Calculated properties

* spinel cobalt rhodium oxide: DFT (r2SCAN) max. atomic moment 2.38 μ_B, magnetization 0.00 T, energy of the lowest non-ferromagnetic order relative to the ferromagnetic state -10 meV per magnetic atom [lab value: ordered moment = 3.11 μB (cubic spinel, for Co, 4 K, neutron powder diffraction)]
* Al17O21N3 in P1, #1, (010) slab: DFT (r2SCAN) specific surface energy 1.7 J/m²
* Zn3Mo2O9 in P21/m, #11, sulfur interstitial (S_i): r2SCAN, against HSE06's band edges position of the defect's donor level below E_CBM 2.94 eV, acceptor charge transition level referenced to the VBM 2.93 eV, energy separation between the deepest defect level and the nearest band edge 1.56 eV
* SnSeS in P21/c, #14: hybrid DFT (HSE06) calculated minimum vertical gap between the valence and conduction bands 2.25 eV
* Ta2SeS2 in P21/m, #11, (10-1) slab: DFT (r2SCAN) (remark: on (10−1), next to Ta) adsorption energy ΔE_ads of H2 dissociated into neighboring fragments, calculated with r2SCAN 0.71 eV
* BiTiNbO6 in P1, #1: DFT (r2SCAN) total magnetic moment per atom 0.0 μB per atom
* stannite Cu2CdSiTe4 in I-42m, (001) surface: HSE06, as a correction to r2SCAN+rVV10 E_vac − E_VBM (HSE06) 4.94 eV, depth of the HSE06 conduction band edge below the vacuum level at the most stable surface 3.65 eV
* MgAs2 in I4122: DFT (r2SCAN) compression modulus 43 GPa
* Ti3NbC in C2/m, interstitial He: DFT (r2SCAN) single-atom helium binding energy in the host -2.23 eV, V(host + one He atom) − V(host) 4.9 Å3, change in total cell magnetisation on addition of one helium atom 0.00 μ_B
* zinc-blende BePo in F-43m: hybrid DFT (HSE06) calculated bandgap energy 2.2 eV
* 1T-hafnium(IV) sulfide, tungsten replacing hafnium (W_Hf): the study of a defect in HSE06 (with r2SCAN+rVV10's lattice and size correction) HSE06 donor ionization energy 1.16 eV, acceptor transition level of the defect above the valence band maximum (HSE06) 1.11 eV
* Ti16AlSi31 in C2: DFT (r2SCAN) total magnetic moment per atom 0.0 μB per atom